Simulation summary

[PBEsol] TaNbW2As8 (space group Cm, No. 8), (100)-plane biaxial strain: -1%: cell volume per atom = 17.0 Å^3/atom
[PBE+D3(BJ)] SnSSe (space group P63mc, No. 186), (0001)-plane biaxial strain: +0.75%: ΔE vs. the undeformed cell = 1.075 meV/atom, average in-plane stress (tensile positive) = 0.964 GPa
[SevenNet-0 (machine-learned potential)] V3CdN (space group Pm-3m, No. 221): lowest optical phonon frequency at Γ (imaginary shown as negative) = 80.81 cm^-1
[PET-OMat-S (machine-learned potential)] RuSiS4 (space group Cmmm, No. 65): Hill shear modulus = 50.10 GPa, E_Hill = 129.5 GPa, ν_H = 0.292, longitudinal sound velocity v_l (polycrystalline) = 6.454 km s⁻¹, v_t (polycrystal) = 3.497 km s⁻¹, Θ_D (elastic) = 448.4 K
[PBEsol] Hg3SSeTe (space group P3m1, No. 156) (remark: without LO-TO splitting): highest-frequency Γ mode without LO–TO splitting = 258 cm^-1
[HSE03] ZrVS4 (space group P-6m2, No. 187), under biaxial strain of +1% in the (0001) plane, other dimensions fixed: theoretical bandgap = 0.00 eV
[PBE] TiSiO4 (space group Cmmm, No. 65), uniaxial [100] strain of -2.25%, laterally clamped (remark: without LO-TO splitting): highest-frequency Γ mode without LO–TO splitting = 853 cm^-1
[PET-OMat-S (machine-learned potential)] rutile TiO2, (001)-plane biaxial strain: -1.2%: cell volume per atom = 10.5 Å^3/atom [measured: unstrained TiO2 (P42/mnm): volume = 10.41 Å³/atom (diffraction)]
[PET-MAD-S 1.6 (machine-learned potential)] ordered Hf0.5Zr0.5C (space group R-3m, No. 166), (0001)-plane biaxial strain: -2%: cell volume per atom = 12.5 Å^3/atom
[MACE-MPA-0 (machine-learned potential)] InN, (0001)-plane biaxial strain: +2%: cell volume per atom = 16.6 Å^3/atom [measured: unstrained InN (P63mc): volume = 15.39 Å³/atom (diffraction)]
[PBE+SOC] TaWS2Se2, 2D sheet, in-plane uniaxial ε = -0.8%, ⊥ shortest lattice translation (remark: doubtful): vacuum work function = 5.50 eV
[PBE] Ba2Pd4PAs3 (space group P4mm, No. 99), under biaxial strain of +2% in the (110) plane, other dimensions fixed: average in-plane stress (tensile positive) = 2.249 GPa